DFT (PBE) predicts that CoNi2GeAl2 (P4mm) (uniaxial [110] strain of -2.4%) has a mean transverse strain of 0.860 %.

Experiment gives PbHfO3 (Pbam) a volume of 13.97 Å³/atom (diffraction). DFT (PBE) predicts that PbHfO3 (R3m) has a volume of 14.6 Å³ per atom.